DFT results

Compound & Space group & System & Theory & Remark & Result & measured \\
\hline
rock salt cadmium oxide & - & - & PBEsol & - & bulk modulus 146 GPa & bulk modulus 147 GPa (powder, high-pressure X-ray diffraction) \\
cubic potassium antimonide & - & - & PBEsol+D3(BJ) & doubtful & hole mass (harmonic mean over directions) 0.380 m_e & - \\
w-indium nitride & - & -2.4% biaxial strain in the (0001) plane & PBE & - & volume 15.8 Å³/atom & unstrained InN (P63mc): volume 15.39 Å³/atom (diffraction) \\
ordered ZnSe0.5Te0.5 & P-4m2 & -1.2% biaxial strain in the (001) plane & PBEsol & - & elastic constant C33 84.90 GPa; elastic constant C44 34.33 GPa; energy relative to the unstrained cell 2.010 meV/atom; mean in-plane stress, positive in tension -0.862 GPa; Poisson's ratio (Hill average) 0.312; longitudinal speed of sound in a polycrystal 4.100 km/s & - \\
ordered Zr0.5Ti0.5N & P4/mmm & - & PBE & - & density of states within about 0.4 eV of the Fermi level 0.426 states/eV per atom; energy of mixing from TiN and ZrN in the Fm-3m structure 65.18 meV/atom & - \\
InAuCuSn & P3m1 & - & PBEsol & - & calculated band gap 0.00 eV & - \\
rock salt lanthanum phosphide & Fm-3m & - & PBEsol & - & shear modulus (Hill average) 45.57 GPa; Young's modulus (Hill average) 114.3 GPa; elastic constant C11 178.6 GPa; elastic constant C12 27.08 GPa; elastic constant C44 32.02 GPa; highest zone-centre vibration of the computed cell 222.2 cm⁻¹ & - \\
TiSiC2 & P3m1 & -2% uniaxial strain along [0001] & PBEsol & - & hole mass (harmonic mean over directions) 0.323 m_e; energy relative to the unstrained cell 1.564 meV/atom; uniaxial stress, positive in tension -2.003 GPa & - \\
defect chalcopyrite CdGa2S4 & I-4 & - & LDA & - & volume 21.5 Å³/atom & volume 22.37 Å³/atom (diffraction) \\
fluorite-type NbH2 & Fm-3m & +2.4% uniaxial strain along [001] & r2SCAN & - & volume 7.9 Å³/atom & unstrained NbH2 (Fm-3m): volume 7.92 Å³/atom (diffraction) \\
TaHfWC3 & I4mm & on the lattice of TaNbWC3 & r2SCAN & - & density of states within about 0.2 eV of the Fermi level 0.298 states/eV per atom & - \\
sphalerite zinc telluride & - & +2% uniaxial strain along [111] & PBEsol & - & hole mass (harmonic mean over directions) 0.183 m_e; shear modulus (Hill average) 24.01 GPa; Young's modulus (Hill average) 61.90 GPa; energy relative to the unstrained cell 2.158 meV/atom; Poisson's ratio (Hill average) 0.289 & ZnTe (F-43m): Young's modulus 61 GPa (literature aggregate value); unstrained ZnTe (F-43m): shear modulus 23.5 GPa, Poisson's ratio 0.3; unstrained ZnTe (zinc blende, F-43m): hole mass 0.6 m_e (single value) \\
In3Sn & I4/mmm & - & PBE+D3(BJ) & doubtful: the cell and its end members may not have kept one structure & energy of mixing from In and Sn in the I4/mmm structure 1.671 meV/atom & - \\
2H-silicon carbide & - & +2% biaxial strain in the (0001) plane & SevenNet-l3i5 (machine-learned potential) & - & energy relative to the unstrained cell 12.82 meV/atom; mean in-plane stress, positive in tension 9.549 GPa & - \\
Cs2HgO2 & I4/mmm & - & PBEsol & - & volume 27.8 Å³/atom & volume 27.46 Å³/atom (diffraction) \\
RbH (rubidium hydride) & Fm-3m & on the lattice of KH & GW (G0W0 from PBE) & - & calculated smallest direct gap 4.935 eV & - \\